DFT results

compound  symmetry  functional  remark  energy of formation [eV per atom]  experimental value
monoclinic Au2ScYO6  P2/m  vdW-DF-C09  doubtful: it includes the strain energy of another functional's geometry  -1.9  -
tetragonal Pd5SiAs  P4/mmm  HSE06  -  -0.6  -
tetragonal ScGe2TaO8  I-4m2  vdW-DF-cx  -  -2.5  -
tetragonal ZnAgY4  P4/mmm  HSE06  -  -0.2  -
tetragonal Au4Lu  I4/mmm  mBEEF  -  -0.6  -
K4SeTe  P4/mmm  PBEsol+D3(BJ)  doubtful: it includes the strain energy of another functional's geometry  -1.0  -
monoclinic SnSr2S4  P21/m  LDA  -  -1.6  -
Pd5Mn  Cmmm  r2SCAN  -  -0.3  -
tetragonal Cu2NiPt  I-4m2  r2SCAN  -  -0.1  -
Ba2Ag3Ga  Pmm2  optB88-vdW  doubtful: it includes the strain energy of another functional's geometry  -0.4  -
monoclinic SbBiTeSe2  Cm  LDA  doubtful: it includes the strain energy of another functional's geometry  -0.2  -
tetragonal ZnMgO2  P4/mmm  RPA@r2SCAN  -  -2.4  -
orthorhombic Sn2InPtBa  Imm2  optB88-vdW  -  -0.7  -
rutile GeO2  -  HSE06  doubtful: it includes the strain energy of another functional's geometry  -1.7  formation enthalpy -580.1 kJ/mol (298.15 K)
tetragonal Al2GaTa  I4/mmm  HSE06  -  -0.4  -
rhombohedral CuRb2Cs3Sb2  R-3m  r2SCAN  -  -0.5  -
tetragonal PtTa7  I4/mmm  PBEsol  -  -0.2  -
tetragonal Rh4TiAl3  P4/mmm  r2SCAN  -  -1.1  -
tetragonal Cu2LiY3  P4/mmm  r2SCAN+D3(BJ)+SOC  -  -0.1  -
monoclinic Sn6S2Se3Te  C2/m  PET-OMat-S (machine-learned potential)  -  -0.4  -
orthorhombic SnGe5Si2  Amm2  r2SCAN  -  0.1  -
BaHfSe3  P-1  AM05  doubtful: it includes the strain energy of another functional's geometry  -1.6  -
orthorhombic Au4RbK5BrCl  Imm2  mBEEF  -  -0.9  -
AgCdAlS3  Cm  r2SCAN+SOC  -  -0.9  -